Task: estimate the vdW-DF3-opt1 result for AlB3N4 in P-4m2.
Answer: volume 6.9 Å³/atom

Task: estimate the MACE-MPA-0 (machine-learned potential) result for ZrRhNiGa in F-43m.
Answer: volume 15.3 Å³/atom

Q: What does SCAN+rVV10 give for AgSbS in C2/m (at 6 GPa)?
A: The volume is 21.0 Å³/atom.

Q: What does PBEsol give for NaGeSb in P3m1?
A: The volume is 27.4 Å³/atom.

Q: What does PBEsol give for MgZrPd2 in P4/mmm?
A: The volume is 16.7 Å³/atom.

Q: What does PET-OMat-S (machine-learned potential) give for InBAl2Sb4 in I-4?
A: The volume is 28.2 Å³/atom.

Task: estimate the HISS+SOC result for Ba2LiAuAs2 in P-6m2 ((10-10) in-plane biaxial strain of -2%).
Answer: volume 26.2 Å³/atom

Task: estimate the r2SCAN result for NbZr2C in Cmcm ((010) in-plane biaxial strain of +3%).
Answer: volume 17.4 Å³/atom

When NaNbSe2 (P63/mmc) is measured, the volume is 20.10 Å³/atom (diffraction).
Q: What does PBEsol give for NaNbSe2 in P6_3/mmc?
A: The volume is 20.0 Å³/atom.

As measured, unstrained HgSe (F-43m) has a volume of 27.98 Å³/atom (diffraction).
Task: estimate the BEEF-vdW result for zinc-blende HgSe in F-43m (-2% biaxial strain in the (110) plane).
Answer: volume 31.3 Å³/atom

In experiments on Y2C (R-3m), the volume is 22.71 Å³/atom (diffraction).
Task: estimate the HSE06 result for diyttrium carbide electride.
Answer: volume 23.1 Å³/atom

Task: estimate the HSE06 result for BeZnGeSiAs4 in I-4.
Answer: volume 20.7 Å³/atom

Q: What does LDA give for cesium nitrite (CsNO2) in Imm2?
A: The volume is 23.2 Å³/atom.

Task: estimate the PET-OMAD-S (machine-learned potential) result for MgBeSn2As4 in I-4.
Answer: volume 24.6 Å³/atom

Task: estimate the PET-OMAD-S (machine-learned potential) result for La2CuAuZn4Sn2 in Amm2.
Answer: volume 20.7 Å³/atom

Q: What does r²SCAN+rVV10 give for Hf3ZrSe8 in P-3m1 (at a pressure of 1 GPa)?
A: The volume is 24.6 Å³/atom.

Task: estimate the HSE06 result for titanium orthosilicate (TiSiO4) in I4_1/a.
Answer: volume 8.8 Å³/atom

Q: What does PET-OMAD-S+D3(BJ) (machine-learned potential) give for Al3PSb2 in I-4m2 ((110) in-plane biaxial strain of +0.5%)?
A: The volume is 25.2 Å³/atom.

Q: What does PBEsol give for GaBP2 in P3m1?
A: The volume is 15.6 Å³/atom.

Q: What does AM05 give for Mg2CdZnSe3S in Amm2?
A: The volume is 25.1 Å³/atom.

Q: What does PBEsol give for Ba4Te3O in Pm-3m?
A: The volume is 38.1 Å³/atom.

Task: estimate the LDA result for B3N2P in I-4m2 (at 3 GPa).
Answer: volume 7.4 Å³/atom

Task: estimate the r²SCAN+D3(BJ) result for TaBrCl in P3m1 (remark: doubtful: the cells may be in different spin or electronic states, so their differences needn't come from the stated change).
Answer: volume 20.7 Å³/atom

Q: What does PBEsol give for YOs2Si2 in I4/mmm?
A: The volume is 16.4 Å³/atom.

Task: estimate the r2SCAN result for cristobalite-type PNO in I2_12_12_1 ((010) in-plane biaxial strain of +1%).
Answer: volume 12.6 Å³/atom

Task: estimate the PBEsol result for Sr3AlIn2 in P4/mmm.
Answer: volume 31.1 Å³/atom

Q: What does r²SCAN+SOC give for In2LuAlSe2S4 in P1?
A: The volume is 22.4 Å³/atom.

Task: estimate the PET-OMat-S+D3(BJ) (machine-learned potential) result for Cd2SSe in Pmc21.
Answer: volume 26.9 Å³/atom

Q: What does HSE06 give for SnPb5SiC in I-4?
A: The volume is 30.8 Å³/atom.

Q: What does PET-OMAD-S (machine-learned potential) give for Mg6ZnS2Se5 in R3m?
A: The volume is 24.5 Å³/atom.

Q: What does HSE12 give for MoGe in P2_13?
A: The volume is 15.1 Å³/atom.

Q: What does r²SCAN+SOC give for Pd3Pt5B4 in Cm?
A: The volume is 12.9 Å³/atom.